[DFT-PBE] B3 MgO, (110) face, 11.2 Å thin film (remark: doubtful: it includes the strain energy of another functional's geometry): surface energy = 1.37 J m-2 [experimental value: MgO (Fm-3m): mean surface energy 1.2 J/m² (298 K)]
[DFT-PBE] rhombohedral Li2BiNbO6 (space group R3, no. 146): E_f = -1.83 eV per atom
[WC] In2Al3B3N8 (space group Pm) (remark: doubtful: it includes the strain energy of another functional's geometry): E_f = -0.75 eV per atom
[DFT-PBE] La, (0001) film, about 9 Å thick: vacuum work function = 3.08 eV
[r2SCAN0] Al3Ta3N8 (space group Pm): calculated maximum bandgap in the neighbourhood of the Fermi energy = 3.407 eV, calculated highest occupied to lowest unoccupied eigenvalue gap = 3.407 eV
[DFT-r2SCAN] cubic Li2MgSi (space group P-43m, no. 215), Zn_{Li} (site 1 of 3), 1 of 16 replaced (remark: doubtful): energy of substitution = 0.99 eV
[DFT-r2SCAN] orthorhombic ordered W0.5Mo0.5 (space group Imma, no. 74), (001) face, 17.8 Å thin film: average distance from each atom to its closest neighbor = 2.701 Å, slab thickness d between the centres of the outermost atoms = 15.59 Å, closest atom–atom distance = 2.636 Å
[PBE0@PBE] trigonal Ga2AlN3 (space group P3m1, no. 156), (11-20) face, 4.7 Å thin film: calculated energy band gap = 3.30 eV [experimental value: Ga2AlN3 (alloy, P63mc): band gap 4.09 eV (film, photoluminescence peak)]
[rev-vdW-DF2] hexagonal ordered W0.5Mo0.5Se2 (space group P-6m2, no. 187), Sb_{W}, doped at 1 in 4, biaxially strained by +2.4% in the (0001) plane: energy of substitution = 4.25 eV
[SevenNet-0 (machine-learned potential)] Sn2ZrPtTe2S2Se4, sheet: in-plane ⟨Y2D⟩ = 26.24 N/m, enthalpy of mixing from the two-dimensional end members SnPtTeSSe2 and SnZrTeSSe2 of the same structure type = 9.080 meV per atom
[DFT (LDA)] cotunnite (PbCl2), (010) face, 4.5 Å thin film: ionization energy = 7.42 eV
[DFT-HSE06] Bi2Sb2SeTe5 (space group Cm), sheet, 2 layers: calculated lowest direct bandgap = 0.688 eV
[DFT-PBE] NaTl-type LiZn (space group Fd-3m), (111) surface, 14.2 Å film: surface energy = 0.69 J m-2
[DFT (LDA)] monoclinic YCI (space group C2/m, no. 12), nanosheet, number of layers: 2: cleaving energy = 0.13 J m-2
[HSE06@PBE] triclinic GaAl5P3As3 (space group P1, no. 1), Sb_{As} (site 2 of 3), 1 of 6 replaced: calculated maximum bandgap in the neighbourhood of the Fermi energy = 1.770 eV, calculated highest occupied to lowest unoccupied eigenvalue gap = 1.770 eV
[rSCAN] hexagonal AgCl (space group P63mc, no. 186), (10-10) face, 14.6 Å thin film: ionization energy = 6.69 eV [experimental value: AgCl (Fm-3m): ionisation energy 6 eV (photoemission threshold)]
[DFT-PBE] rhombohedral ordered Ga0.2Al0.8P0.6Sb0.4 (space group R3m, no. 160) (remark: doubtful: it includes the strain energy of another functional's geometry): E_f = -0.36 eV per atom
[PET-OMat-S (machine-learned potential)] NaTh3 (space group Pm-3m): Voigt–Reuss–Hill shear modulus = 22.15 GPa, Hill-averaged Young's modulus = 56.96 GPa, elastic stiffness c11 = 62.93 GPa, elastic stiffness c12 = 34.95 GPa, elastic stiffness c44 = 30.14 GPa, Poisson's ratio from the Hill-averaged bulk and shear moduli = 0.286
[DFT-PBEsol] ordered PtGe0.5Si0.5, (001)-cut slab, ≈11-Å-thick layer, indices in the ordered crystal's lattice basis: mean density of states in a window of roughly ±0.2 eV centred on EF = 0.381 states/eV per atom
[DFT-PBEsol] monoclinic CdSnO3 (space group C2/m, no. 12) (remark: doubtful: it includes the strain energy of another functional's geometry): E_f = -1.30 eV per atom
[DFT-PBE] Ti, (0001)-cut slab, roughly 9 angstroms thick: vacuum work function = 4.44 eV
[PW91] rhombohedral ordered In0.5Ga0.5Te (space group R-3m, no. 166), (11-20) face, 4.2 Å thin film: electron affinity = 4.58 eV
[DFT-PBE] WSSe, sheet (remark: doubtful): ionization energy = 5.06 eV
[DFT-PBE] hexagonal YMn6Sn6 (space group P6/mmm, no. 191): mean density of states in a window of roughly ±0.4 eV centred on EF = 0.588 states/eV per atom, spin polarisation in the vicinity of the Fermi level = -17.28 %, maximum site-projected spin moment = 2.353 μB [experimental value: ordered moment 2.26 μB (single crystal, for Mn, 3 K, saturation magnetization per Mn)]